Computed values

With DFT (PBE), we obtain for Al3CrO6 [R32] a largest atom-resolved magnetic moment of 2.31 Bohr magnetons, a saturation magnetic polarisation J_s of 0.00 T and an E(lowest non-FM order) − E(FM) of -65 meV per magnetic atom. With r²SCAN+rVV10, we obtain for gold rhenium chloride (Au2ReCl6) [No. 14] a largest atom-resolved magnetic moment of 1.54 Bohr magnetons, a saturation magnetic polarisation J_s of 0.00 T, a magnitude of the spin polarization at the Fermi level of 0.0 % and an E(lowest non-FM order) − E(FM) of -35 meV per magnetic atom. Calculations on cesium copper oxide (Cs2CuO2) [No. 71] with r2SCAN meta-GGA (remark: the magnetic order is undecided) yield a largest atom-resolved magnetic moment of 0.40 Bohr magnetons and a saturation magnetic polarisation J_s of 0.00 T. Calculations on dicalcium cuprate (Ca2CuO3) [No. 71] with r2SCAN meta-GGA yield a largest atom-resolved magnetic moment of 0.48 Bohr magnetons, a saturation magnetic polarisation J_s of 0.00 T and an E(lowest non-FM order) − E(FM) of -84 meV per magnetic atom. In the lab, it shows an ordered moment of 0.09 μB (quasi one-dimensional corner-sharing Cu-O chain structure, single crystal, for Cu, zero-field muon spin relaxation). Calculations on strontium bismuth iron oxide (Sr2BiFeO6) [No. 225] with r²SCAN+U yield a largest atom-resolved magnetic moment of 3.91 Bohr magnetons, a saturation magnetic polarisation J_s of 0.00 T and an E(lowest non-FM order) − E(FM) of -132 meV per magnetic atom. Calculations on EuBe(BF4)F3 [No. 160] with r2SCAN meta-GGA (remark: the magnetic order is undecided) yield a largest atom-resolved magnetic moment of 6.84 Bohr magnetons, a saturation magnetic polarisation J_s of 0.65 T and an E(lowest non-FM order) − E(FM) of 0.0 meV per magnetic atom. Calculations on magnesium chromium hafnium nitride (MgCr3HfN5) [No. 8] with r2SCAN meta-GGA yield a largest atom-resolved magnetic moment of 2.37 Bohr magnetons, a saturation magnetic polarisation J_s of 0.36 T and an E(lowest non-FM order) − E(FM) of -153 meV per magnetic atom. With r²SCAN+rVV10, we obtain for manganese nickel phosphide (MnNi2P2) [No. 11] a largest atom-resolved magnetic moment of 2.69 Bohr magnetons, a saturation magnetic polarisation J_s of 0.00 T, a magnitude of the spin polarization at the Fermi level of 0.0 % and an E(lowest non-FM order) − E(FM) of -26 meV per magnetic atom. Calculations on BaHgGa intermetallic [No. 194] with r²SCAN+rVV10 yield a largest atom-resolved magnetic moment of 0.14 Bohr magnetons, a saturation magnetic polarisation J_s of 0.08 T, a magnitude of the spin polarization at the Fermi level of 13 % and an E(lowest non-FM order) − E(FM) of 16 meV per magnetic atom. With r2SCAN meta-GGA, we obtain for europium rhodium boride (Eu3Rh8B6) [No. 69] a largest atom-resolved magnetic moment of 6.71 Bohr magnetons, a saturation magnetic polarisation J_s of 1.01 T, a magnitude of the spin polarization at the Fermi level of 55 % and an E(lowest non-FM order) − E(FM) of 7 meV per magnetic atom. With r2SCAN meta-GGA, we obtain for copper iron oxide (Cu3FeO4) [No. 11] a largest atom-resolved magnetic moment of 3.77 Bohr magnetons, a saturation magnetic polarisation J_s of 0.00 T and an E(lowest non-FM order) − E(FM) of -28 meV per magnetic atom. With r²SCAN+U, we obtain for gallium chromium vanadium fluoride (GaCrVF6) [No. 146] a largest atom-resolved magnetic moment of 2.37 Bohr magnetons, a saturation magnetic polarisation J_s of 0.00 T and an E(lowest non-FM order) − E(FM) of -51 meV per magnetic atom. Calculations on FeVO(PO4) [C2/c] with r²SCAN+U yield a largest atom-resolved magnetic moment of 3.52 Bohr magnetons, a saturation magnetic polarisation J_s of 0.26 T and an E(lowest non-FM order) − E(FM) of -4 meV per magnetic atom. Calculations on barium nickel oxide (BaNi4O8) [No. 164] with r²SCAN+U yield a largest atom-resolved magnetic moment of 1.63 Bohr magnetons, a saturation magnetic polarisation J_s of 0.00 T and an E(lowest non-FM order) − E(FM) of -4.2 meV per magnetic atom. With r2SCAN meta-GGA, we obtain for FeRuO3F2 [P-1] a largest atom-resolved magnetic moment of 3.63 Bohr magnetons, a saturation magnetic polarisation J_s of 0.30 T and an E(lowest non-FM order) − E(FM) of 2.5 meV per magnetic atom. With r²SCAN+U, we obtain for CsMnVO4 [I-4] a largest atom-resolved magnetic moment of 3.98 Bohr magnetons, a saturation magnetic polarisation J_s of 0.00 T and an E(lowest non-FM order) − E(FM) of -5.5 meV per magnetic atom. Calculations on γ-manganese(II) sulfide [No. 186] with r²SCAN+rVV10 yield a largest atom-resolved magnetic moment of 4.11 Bohr magnetons, a saturation magnetic polarisation J_s of 0.00 T and an E(lowest non-FM order) − E(FM) of -188 meV per magnetic atom. When it is measured, the ordered moment is 5 μB (wurtzite, for Mn). With r²SCAN+rVV10, we obtain for sodium iron sulfide (NaFe4S4) [No. 65] a largest atom-resolved magnetic moment of 3.06 Bohr magnetons, a saturation magnetic polarisation J_s of 0.00 T and an E(lowest non-FM order) − E(FM) of -160 meV per magnetic atom. Calculations on beryllium vanadium fluoride (Be2V3F13) [No. 166] with r²SCAN+U (remark: the magnetic order is undecided) yield a largest atom-resolved magnetic moment of 1.54 Bohr magnetons, a saturation magnetic polarisation J_s of 0.19 T and an E(lowest non-FM order) − E(FM) of 0.0 meV per magnetic atom. With r2SCAN meta-GGA, we obtain for sodium iron oxide (Na5Fe3O8) [No. 12] a largest atom-resolved magnetic moment of 3.82 Bohr magnetons, a saturation magnetic polarisation J_s of 0.00 T and an E(lowest non-FM order) − E(FM) of -48 meV per magnetic atom. Calculations on ordered Ba0.5Ca0.5TcO3 [No. 63] with r2SCAN meta-GGA yield a largest atom-resolved magnetic moment of 1.48 Bohr magnetons, a saturation magnetic polarisation J_s of 0.00 T and an E(lowest non-FM order) − E(FM) of -339 meV per magnetic atom. Calculations on barium strontium vanadium oxide (Ba4Sr3V2O11) [No. 139] with r²SCAN+U+rVV10 (remark: the magnetic order is undecided) yield a largest atom-resolved magnetic moment of 0.85 Bohr magnetons, a saturation magnetic polarisation J_s of 0.07 T, a magnitude of the spin polarization at the Fermi level of 100 % and an E(lowest non-FM order) − E(FM) of 0.0 meV per magnetic atom. Calculations on rubidium molybdenum fluoride (RbMoF4) [No. 127] with r2SCAN meta-GGA yield a largest atom-resolved magnetic moment of 1.66 Bohr magnetons, a saturation magnetic polarisation J_s of 0.00 T and an E(lowest non-FM order) − E(FM) of -31 meV per magnetic atom. With r2SCAN meta-GGA, we obtain for Mn3Ni8Cu2Ga3 intermetallic [No. 123] a largest atom-resolved magnetic moment of 3.63 Bohr magnetons, a saturation magnetic polarisation J_s of 0.88 T, a magnitude of the spin polarization at the Fermi level of 7 % and an E(lowest non-FM order) − E(FM) of 56.9 meV per magnetic atom. With r²SCAN+U, we obtain for manganese(II) oxide (MnO) [No. 215] a largest atom-resolved magnetic moment of 4.10 Bohr magnetons, a saturation magnetic polarisation J_s of 0.87 T and an E(lowest non-FM order) − E(FM) of -395 meV per magnetic atom. Experiment gives MnO (Fm-3m) an ordered moment of 4.79 μB (for Mn). With r2SCAN meta-GGA, we obtain for NiIr5Si2 [Fmm2] a largest atom-resolved magnetic moment of 0.59 Bohr magnetons, a saturation magnetic polarisation J_s of 0.13 T, a magnitude of the spin polarization at the Fermi level of 25 % and an E(lowest non-FM order) − E(FM) of 11.6 meV per magnetic atom. Calculations on NiCoMnO4 [Imma] with r²SCAN+U yield a largest atom-resolved magnetic moment of 2.65 Bohr magnetons, a saturation magnetic polarisation J_s of 0.16 T and an E(lowest non-FM order) − E(FM) of -45 meV per magnetic atom. With r2SCAN meta-GGA, we obtain for Li4Mn3GeP2 [No. 99] a largest atom-resolved magnetic moment of 3.86 Bohr magnetons, a saturation magnetic polarisation J_s of 0.00 T and an E(lowest non-FM order) − E(FM) of -401 meV per magnetic atom. Calculations on Cs2NiVCl6 [Fm-3m] with r²SCAN+rVV10 yield a largest atom-resolved magnetic moment of 2.55 Bohr magnetons, a saturation magnetic polarisation J_s of 0.24 T and an E(lowest non-FM order) − E(FM) of 14 meV per magnetic atom. With r²SCAN+U, we obtain for zinc manganese iron oxide (ZnMn3Fe2O8) [No. 44] a largest atom-resolved magnetic moment of 3.96 Bohr magnetons, a saturation magnetic polarisation J_s of 0.38 T and an E(lowest non-FM order) − E(FM) of -79 meV per magnetic atom. Calculations on gold chromium selenide (AuCrSe2) [No. 160] with r²SCAN+rVV10 yield a largest atom-resolved magnetic moment of 2.91 Bohr magnetons, a saturation magnetic polarisation J_s of 0.00 T and an E(lowest non-FM order) − E(FM) of -4 meV per magnetic atom. Calculations on cesium chromium arsenide (CsCr2As2) [No. 139] with r2SCAN meta-GGA (remark: the magnetic order is undecided) yield a largest atom-resolved magnetic moment of 3.36 Bohr magnetons, a saturation magnetic polarisation J_s of 0.59 T, a magnitude of the spin polarization at the Fermi level of 100 % and an E(lowest non-FM order) − E(FM) of 0.0 meV per magnetic atom.